NaLaO2 (R-3m, no. 166), Zn_Na center, 1 out of 7 / PBEsol / unit cell dimension a 3.660 Å / length of lattice vector c 16.37 Å / volume change per atom -0.305 %
HgTe (P3221, no. 154), Sb_Te center, +2.25% equibiaxial strain parallel to (0001), Sb doping level 8.33% / PBEsol / unit cell dimension a 4.613 Å / length of lattice vector c 9.895 Å / average distance from the dopant site to its 2 nearest neighbors 2.711 Å / volume change per atom -0.608 %
HfZrTi2O8 (Imm2, no. 44), Al_Ti center (site 2 of 2), with 25% aluminum / r²SCAN / unit cell dimension a 6.661 Å / b-axis length 6.655 Å / length of lattice vector c 6.180 Å / average distance from the dopant site to its 6 nearest neighbors 1.953 Å / volume change per atom -1.073 %
orthorhombic CrB / PBEsol / unit cell dimension a 2.894 Å / b-axis length 7.773 Å / length of lattice vector c 2.894 Å / ρ 6.407 g/cm3 / ⟨d_NN⟩ 1.953 Å / minimum distance between any two atoms 1.767 Å [measured: a = 2.969, b = 7.858, c = 2.932 Å (diffraction, on the paper's own axes), density 6.2 g/cm³ (single crystal)]
AuI (P42/ncm), Te substituting for I, under +3% of biaxial strain in the (001) plane, 25% Te / PBE+D3(BJ) / unit cell dimension a 4.398 Å / length of lattice vector c 13.15 Å / average distance from the dopant site to its 2 nearest neighbors 2.567 Å / volume change per atom -2.402 %
sulvanite Cu3NbS4 (P-43m) / PBEsol / unit cell dimension a 5.424 Å [measured: a = 5.501 Å (powder XRD)]
Sr2MnO4 (I4/mmm, no. 139), Fe_Mn center, 1 out of 4 / LDA / unit cell dimension a 3.704 Å / length of lattice vector c 12.29 Å / average distance from the dopant site to its 6 nearest neighbors 1.871 Å / volume change per atom -0.243 %
TaMoSe4 (Pmmn) / PBE+D3(BJ) / unit cell dimension a 3.355 Å / b-axis length 12.57 Å / length of lattice vector c 5.821 Å / ρ 8.021 g/cm3 / ⟨d_NN⟩ 2.551 Å / mean spacing of neighbouring layers 6.284 Å
ScAl3O6 (R3, no. 146), Zn_Sc center, 1 out of 4 / PBEsol / unit cell dimension a 4.908 Å / length of lattice vector c 13.22 Å / average distance from the dopant site to its 6 nearest neighbors 2.098 Å / volume change per atom -0.585 %
Bi2Sb4Se2Te7 (P1, no. 1), Hf_Bi center (next to 2 Se and 4 Te), 1 out of 4 / PBEsol / unit cell dimension a 4.268 Å / b-axis length 10.23 Å / length of lattice vector c 11.17 Å / average distance from the dopant site to its 6 nearest neighbors 2.833 Å / volume change per atom -0.667 %
Ga5AlP3As3 (Pm, no. 6), Bi_As center (site 2 of 3), 1 out of 6 / r²SCAN / unit cell dimension a 6.884 Å / b-axis length 3.972 Å / length of lattice vector c 9.719 Å / average distance from the dopant site to its 4 nearest neighbors 2.609 Å / volume change per atom 2.998 %
Sb3In2 (P-3m1, no. 164) / PBE / unit cell dimension a 4.521 Å / length of lattice vector c 8.706 Å / ρ 6.410 g/cm3 / ⟨d_NN⟩ 3.094 Å / minimum distance between any two atoms 3.079 Å